Calculations on NaBiTi2O6 in C2/c with HSE06 hybrid DFT yield a calculated band gap of 4.66 eV. In experiments on Bi0.5Na0.5TiO3 (rhombohedral perovskite, R3c), the band gap is 3.3 eV.
With r2SCAN meta-GGA, we obtain for hcp Si in P63/mmc a calculated band gap of 0.00 eV. As measured, Si (α) has a band gap of 1.1 eV.
With MACE-MPA-0 (machine-learned potential), we obtain for PtCoAl intermetallic in P6̄2m, #189 a lowest optical phonon frequency at Γ (imaginary shown as negative) of 55.46 cm-1.
Calculations on the magnesium mercury beryllium sulfide MgHgBeS₃ in P3m1, #156 with DFT (PBEsol) yield a calculated minimum direct energy gap of 1.253 eV.
Calculations on CoCu₂In₃ intermetallic in P3̄m1, #164 with rVV10 yield a formation enthalpy of 0.17 eV/atom.
With HSE06 hybrid DFT, we obtain for GeTeSe in P3̄m1, #164 (same cell size and shape as PtTeSe) a density of states N(E) averaged over approximately EF ± 0.4 eV of 0.420 states/eV per atom.
With sX-LDA, we obtain for HRhS₂ in Pmn2₁, #31 (+1.6% biaxial strain parallel to (010)) (remark: doubtful: the k-points may have missed a band edge, or a crossing of bands) a calculated minimum direct energy gap of 1.596 eV.
Calculations on ZrNbCN in Pmma, #51 (+1% biaxial strain parallel to (001)) with r2SCAN meta-GGA yield a reflectance at 589 nm of 39.93 %, an index of refraction at 589 nm of 2.382, an extinction coefficient k at 589 nm of 2.103, an index of refraction at 193 nm of 2.265 and an extinction coefficient k at 193 nm of 2.332.
Calculations on Hf4Pt7Ge6 in Im-3m (at 2.5 GPa) with optB88-vdW yield a calculated band gap of 0.00 eV.
With TM, we obtain for alpha-SrAl₂O₄ (-1% biaxial strain parallel to (010)) a median optical excitation energy of 10.69 eV.
Calculations on the hafnium vanadium phosphide HfV₆P₄ in P6̄m2, #187 with DFT-LDA yield a density of states N(E) averaged over approximately EF ± 0.4 eV of 0.879 states/eV per atom.
Calculations on the sodium calcium cobalt hydride NaCaCoH₆ in F4̄3m, #216 with DFT (PBEsol) yield an average volume per atom of 9.2 Å3/atom.
Calculations on Pb2GeTe3 in Immm with PET-MAD-S 1.6 (machine-learned potential) yield a lowest optical phonon frequency at Γ (imaginary shown as negative) of -101.8 cm-1.
With DFT (PBEsol), we obtain for the barium calcium manganese oxide BaCaMnO₄ in I4mm, #107 (same cell size and shape as BaSrMnO₄) a maximum atom-resolved spin moment of 2.398 μB.
Calculations on C₂₀H₁₀N₂ in P1̄, #2 (under 3 GPa pressure) with PBEsol+D3 yield an average volume per atom of 8.4 Å3/atom. Measurements on C20H10N2 (P-1) at ambient pressure find a volume of 10.24 Å³/atom (100 K, diffraction).
With DFT (PBEsol), we obtain for ordered PbMgSe₀.₅Te₁.₅ in P4̄m2, #115 a formation enthalpy of -0.52 eV/atom.
Calculations on CdSn₃S₃Te in R3m, #160 (same cell size and shape as CdZn₃S₃Te) with DFT (PBEsol) yield a density of states N(E) averaged over approximately EF ± 0.2 eV of 0.536 states/eV per atom.
Calculations on TaCuAl in Imma with v2-sregTM yield a density of states N(E) averaged over approximately EF ± 0.2 eV of 0.521 states/eV per atom.
With DFT-LDA, we obtain for 1T-NbSe₂ a density of states N(E) averaged over approximately EF ± 0.2 eV of 0.610 states/eV per atom and an average band velocity magnitude at EF of 4.541 10⁵ m/s.
Calculations on Pt₃AgCu₄ intermetallic in Pmm2, #25 with DFT (PBEsol) yield an average volume per atom of 13.5 Å3/atom.
With r2SCAN meta-GGA, we obtain for Al₅P₂BiSb₂ in R3m, #160 a formation enthalpy of -0.30 eV/atom.
With rev-vdW-DF2+U+SOC, we obtain for the barium ruthenium iron oxide Ba₂RuFeO₆ in Fm3̄m, #225 a total magnetic moment per atom of 0.72 Bohr magnetons per atom.
With vdW-DF, we obtain for Zr₃SiO₈ in I4̄2m, #121 a harmonic average of the effective mass of holes over crystal directions of 2.304 m_0.
Calculations on CaMg2Hf9C3 in P-3m1 with MACE-MPA-0 (machine-learned potential) yield a lowest optical phonon frequency at Γ (imaginary shown as negative) of 51.25 cm-1.